First-principles data

According to PET-OMat-S (machine-learned potential), CuPt-ordered GaAlAs2 (R3m) has a mean atomic volume of 24 Å3/atom.
At the GGA-PBEsol level, simple cubic arsenic shows a mean atomic volume of 20 Å3/atom. In experiments on As (R-3m), the volume is 21.33 Å³/atom (78 K, diffraction).
According to PBE+D3(BJ), ordered In0.75Ga0.25Se (No. 8) has a mean atomic volume of 28 Å3/atom.
According to MACE-MPA-0 (machine-learned potential), CuNi3Sn2 intermetallic (No. 71) has a mean atomic volume of 15 Å3/atom.
At the GGA-PBEsol level, BaSrH3NO6 (No. 174) shows a mean atomic volume of 12 Å3/atom.
At the SevenNet-l3i5 (machine-learned potential) level, FeSi-type PdAl shows a mean atomic volume of 15 Å3/atom.
At the GGA-PBE level, ZrVSi (zirconium vanadium silicide) (No. 129) shows a mean atomic volume of 16 Å3/atom. Measurements on ZrVSi (P4/nmm) find a volume of 16.41 Å³/atom (diffraction).
According to GGA-PBEsol, Hf3Ru3BiAs2 (hafnium ruthenium bismuth arsenide) (No. 143) has a mean atomic volume of 17 Å3/atom.
According to DFT-LDA, AgGaSeS (No. 24) has a mean atomic volume of 22 Å3/atom.
At the SevenNet-0 (machine-learned potential) level, Fe2GeSi (P21) shows a mean atomic volume of 12 Å3/atom.
According to PET-OMat-S (machine-learned potential), ordered Hf0.25Zr0.75Mn2 (No. 156) has a mean atomic volume of 14 Å3/atom.
According to PET-OMAD-S (machine-learned potential), GeCSi6 (No. 6) has a mean atomic volume of 17 Å3/atom.
At the SevenNet-l3i5 (machine-learned potential) level, VTaO4 (vanadium tantalum oxide) (No. 119) shows a mean atomic volume of 13 Å3/atom.
At the SevenNet-l3i5 (machine-learned potential) level, MnZnS2 (manganese zinc sulfide) (No. 156) (remark: not the ground state) shows a mean atomic volume of 21 Å3/atom.
According to PET-OMAD-S+D3(BJ) (machine-learned potential), aurous iodide (No. 138) has a mean atomic volume of 28 Å3/atom. Measurements on it find a volume of 32.48 Å³/atom (diffraction).
At the r²SCAN level, 2H-Si0.5Ge0.5 shows a mean atomic volume of 21 Å3/atom.